First-principles data

compound; space group; system; experiment; functional; remark; result
As2Te; P4/nmm; -; -; MACE-MPA-0 (machine-learned potential); doubtful: it includes the strain energy of another functional's geometry; formation energy from the elements 0.1 eV/atom
strontium lead titanium oxide SrPbTi2O6; I-42m, no. 121; (001)-plane biaxial strain: +1%; -; GGA-PBEsol; doubtful; reciprocal of the direction-averaged inverse hole effective mass 1.509 m_0
ordered Sn0.5Si0.5O2; P321, no. 150; -; -; rigid-ion Morse (force field); -; mean atomic volume 20 Å^3/atom
TiPtSi2; P21/m; -; -; GGA-PBEsol; -; DOS within ~0.2 eV of E_F 0.322 states/eV per atom
ordered Sn0.5Ge0.5; P3m1, no. 156; uniaxial [0001] strain of -3.6%; -; GGA-PBEsol; -; "a 4.347 Å; c 13.71 Å; ρ 5.665 g/cc; mean nearest-neighbor separation 2.583 Å; minimum first-shell distance around Ge 2.464 Å; maximum distance from Ge to its first-shell neighbors 2.636 Å"
Hg2Zn2SeTe3; Pm, no. 6; (001)-plane biaxial strain: +1%; -; GGA-PBE; -; "a 7.798 Å; unit-cell edge length b 4.493 Å; c 14.72 Å; ρ 6.498 g/cc; mean nearest-neighbor separation 2.671 Å; minimum first-shell distance around Zn 2.483 Å"
Li2ClF; P4/mmm, no. 123; uniaxial [100] strain of +3%; -; revTPSS; -; mean atomic volume 13 Å^3/atom
β-cristobalite SiO2; I-42d, no. 122; (001)-plane biaxial strain: +0.5%; -; PET-OMAD-S (machine-learned potential); -; "energy difference ΔE with respect to the unstrained lattice 0.091 meV atom⁻¹; average in-plane stress (tensile positive) 0.194 GPa"
strontium lead molybdenum oxide Sr2PbMoO6; Fm-3m, no. 225; -; -; GGA-PBEsol; -; formation energy from the elements -2.1 eV/atom
yttrium gallium nitride YGaN2; I41/amd, no. 141; -; -; GGA-PBEsol; -; CBM effective mass 0.41 m_0
C15 MgZn2; Fd-3m; -; MgZn2 (η', distorted Ni2In (B8_2) type, P21/m): density = 4.34 g/cm³ (density from lattice constants, precipitate in Al-Zn-Mg alloy, electron diffraction); GGA-PBEsol; -; "ρ 5.406 g/cc; mean nearest-neighbor separation 2.711 Å; a 7.250 Å; avg. NN distance at the Mg site (16 neighbors) 3.039 Å"
xenotime-type ScPO4; -; +1.5% [110] uniaxial strain, lateral dimensions fixed; unstrained ScPO4 (I41/amd): optical gap = 7.0 eV (single crystal, excitonic); r²SCAN; -; computed energy gap 5.2 eV
HfZrGe2O8; I-4; -; -; SevenNet-0 (machine-learned potential); -; lowest zone-center optical phonon frequency (negative if imaginary) 128.4 cm-1
brownmillerite Ba2In2O5; -; -; volume = 16.97 Å³/atom (diffraction); MACE-MPA-0+D3(BJ) (machine-learned potential); -; mean atomic volume 17 Å^3/atom
PdAg3 intermetallic; P-6m2, no. 187; -; -; r²SCAN+rVV10; -; compression modulus 130 GPa
platinum cobalt silicide PtCoSi4; R-3m, no. 166; -; -; PET-OMat-S (machine-learned potential); -; lowest zone-center optical phonon frequency (negative if imaginary) 81.89 cm-1